Task: estimate the HSE06 hybrid DFT result for L12 Mn3Ge [Pm-3m].
Answer: mean density of states in a window of roughly ±0.4 eV centred on EF 0.678 states/eV per atom, spin polarization P close to the Fermi level -65.44 % and maximum local spin moment 3.918 Bohr magnetons
As measured, Mn3Ge (Pm-3m) has an ordered moment of 0.87 μB (powder, for Mn, saturation magnetisation per Mn).

Q: What does HSE06 hybrid DFT give for a W(Hf)⁰ center in C₂HfW₂ [R-3m, rhombohedral] (35-atom supercell)?
A: The mean density of states in a window of roughly ±0.4 eV centred on EF is 0.358 states/eV per atom.